{"formula": "AlNb2O8V", "sg": "Cm", "case": "FM spin arrangement", "xc": "r2SCAN meta-GGA", "formation energy [eV per atom]": -3.00}
{"formula": "TaWMoS6", "sg": "Cm", "case": "+1% biaxial strain in the (001) plane", "xc": "DFT-LDA", "density of states within about 0.2 eV of the Fermi level [states/eV per atom]": 0.306}
{"formula": "BrCN", "sg": "Imm2", "xc": "HSE06+D3", "volume [Å³ per atom]": 25.7}
{"formula": "IrNi4", "sg": "I4/mmm", "xc": "r²SCAN+rVV10", "remark": "doubtful", "formation energy [eV per atom]": 0.06}
{"formula": "As4B3Ga3P2", "sg": "P3m1", "xc": "r2SCAN meta-GGA", "formation energy [eV per atom]": -0.08}
{"formula": "Ag3AsS3Te", "sg": "R3m", "xc": "r2SCAN meta-GGA", "electron effective mass [electron masses]": 0.88}
{"formula": "Hg2CdSTe2", "sg": "I-4m2", "xc": "Stillinger-Weber (force field)", "volume [Å³ per atom]": 30.7}
{"formula": "Li9NTe3", "sg": "Pm-3m", "xc": "MACE-MPA-0+D3(BJ) (machine-learned potential)", "shear modulus (Hill average) [GPa]": 32.29, "Young's modulus (Hill average) [GPa]": 76.88, "elastic constant C11 [GPa]": 75.25, "elastic constant C12 [GPa]": 24.45, "elastic constant C44 [GPa]": 37.92, "Poisson's ratio (Hill average)": 0.190}
{"formula": "CaO12Zn7", "sg": "Im-3", "xc": "PBEsol+SOC", "density of states within about 0.4 eV of the Fermi level [states/eV per atom]": 0.838}
{"formula": "Cd2MgTe3", "sg": "Cc", "case": "ε_[010] = -0.5%, uniaxial", "xc": "DFT-LDA", "hole mass (harmonic mean over directions) [m_e]": 0.259}
{"formula": "AsMoP", "sg": "P2/c", "xc": "PET-MAD-S 1.6 (machine-learned potential)", "lowest optical phonon at the zone centre (negative if imaginary) [cm⁻¹]": 116.2}
{"formula": "AgBiCsRb", "sg": "Ama2", "xc": "SCAN", "energy relative to the P21/m structure [meV/atom]": 7.60}
{"formula": "V2Pt2S6TeSe", "sg": "Cm", "case": "on the lattice of Nb2Pt2S6TeSe", "xc": "mTASK", "density of states within about 0.4 eV of the Fermi level [states/eV per atom]": 0.276, "spin polarisation near the Fermi level [%]": 43.62, "largest spin moment on one atom [μB]": 1.693}
{"formula": "HI2Lu", "sg": "P6_3/mmc", "case": "ε_[11-20] = -0.8%, uniaxial", "xc": "rev-vdW-DF2", "computed smallest direct gap [eV]": 3.111}
{"formula": "AlMn2Zn", "sg": "P4/mmm", "xc": "r2SCAN meta-GGA", "density of states within about 0.2 eV of the Fermi level [states/eV per atom]": 0.546, "mean Fermi velocity [10⁵ m/s]": 4.062, "spin polarisation near the Fermi level [%]": -44.84, "shear modulus (Hill average) [GPa]": 65.80, "Young's modulus (Hill average) [GPa]": 159.2, "elastic constant C11 [GPa]": 174.0}
{"formula": "Ge9Pb", "sg": "I-4m2", "xc": "MACE-MPA-0 (machine-learned potential)", "lowest optical phonon at the zone centre (negative if imaginary) [cm⁻¹]": 41.52}
{"formula": "MnO6ReSr2", "sg": "Fm-3m", "case": "at 8 gigapascals", "xc": "r2SCAN meta-GGA", "remark": "doubtful", "lattice constant a [Å]": 7.735, "density [g/cm³]": 7.353, "mean distance to the nearest neighbour [Å]": 2.084, "shortest distance from Sr to its first shell of neighbours [Å]": 2.735, "longest distance from Sr to its first shell of neighbours [Å]": 2.735, "change in volume [%]": -6.835}
{"formula": "ordered Ba0.5Sr0.5LaNO", "sg": "R3m", "case": "R3m site ordering, fraction of unlike pairs = 10%", "xc": "HSE06 hybrid DFT", "computed band gap [eV]": 1.10}
{"formula": "BCaMg2N3", "sg": "I4/mmm", "xc": "PET-OMAD-S (machine-learned potential)", "bulk modulus [GPa]": 103}
{"formula": "RuSn2", "sg": "I4/mcm", "xc": "rSCAN", "density of states within about 0.2 eV of the Fermi level [states/eV per atom]": 0.602}
{"formula": "GaGeIn2Zn2", "sg": "P1", "xc": "r²SCAN+SOC", "density of states within about 0.4 eV of the Fermi level [states/eV per atom]": 0.328}
{"formula": "ZnSnBr6", "sg": "R-3", "xc": "BLYP", "hole mass (harmonic mean over directions) [m_e]": 0.484, "shear modulus (Hill average) [GPa]": 9.38, "Young's modulus (Hill average) [GPa]": 23.83, "elastic constant C11 [GPa]": 24.77, "elastic constant C12 [GPa]": 7.74}
{"formula": "ordered SnS0.2Se0.6Te0.2", "sg": "R3m", "case": "at 4 gigapascals", "xc": "DFT (PBEsol)", "volume [Å³ per atom]": 25.0}
{"formula": "Ga3B3As4Sb2", "sg": "P3m1", "xc": "HSE06 hybrid DFT", "volume [Å³ per atom]": 19.6}
{"formula": "C14H16Cl2N2O6", "sg": "P-1", "case": "at 2 gigapascals", "xc": "r²SCAN+D3(BJ)-ATM", "computed smallest direct gap [eV]": 1.620}
{"formula": "CaCl6RbSb", "sg": "P312", "xc": "B3PW91", "computed smallest direct gap [eV]": 4.878}
{"formula": "CeCuIn2", "sg": "Cmcm", "xc": "SevenNet-l3i5 (machine-learned potential)", "remark": "doubtful: it relaxed to a cell whose proportions differ from the given one's by over 8%", "lowest optical phonon at the zone centre (negative if imaginary) [cm⁻¹]": 35.26}
{"formula": "BiCoZr3", "sg": "P2_1/m", "xc": "DFT-LDA", "density of states within about 0.2 eV of the Fermi level [states/eV per atom]": 0.868}
{"formula": "Al2NiRu", "sg": "P4/mmm", "case": "(100) plane strained biaxially by +3%, remaining dimensions unchanged", "xc": "LAK", "density of states within about 0.2 eV of the Fermi level [states/eV per atom]": 0.207, "mean Fermi velocity [10⁵ m/s]": 6.693}
{"formula": "AgF2", "sg": "Immm", "case": "+4.5% biaxial strain parallel to (010)", "xc": "vdW-DF-cx", "volume [Å³ per atom]": 14.3, "expt.": "unstrained AgF2 (Pbca): volume = 13.59 Å³/atom (diffraction)"}
{"formula": "Ge2W", "sg": "I4/mmm", "xc": "SevenNet-0 (machine-learned potential)", "energy relative to the P6222 structure [meV/atom]": -28.97}
{"formula": "ordered Zr0.5Ti1.5CoGe", "sg": "Pm", "xc": "PET-OMat-S (machine-learned potential)", "formation energy [eV per atom]": -0.53}